When Fr2Li3I2Br3 (C2/m) is calculated with DFT-PBEsol, the lowest optical phonon at the zone centre (negative if imaginary) is -92.82 cm⁻¹, the mean electronic relative permittivity is 3.266 and the long-wavelength refractive index (mean over directions) is 1.807. When t-zirconia (biaxial ε∥ = -1%, (100) plane) is calculated with DFT-r2SCAN (remark: without LO-TO splitting), the top optical phonon is 663 cm⁻¹. Measurements on unstrained ZrO2 (tetragonal, P42/nmc) find a highest zone-centre phonon of 648 cm⁻¹ (powder, Raman spectroscopy).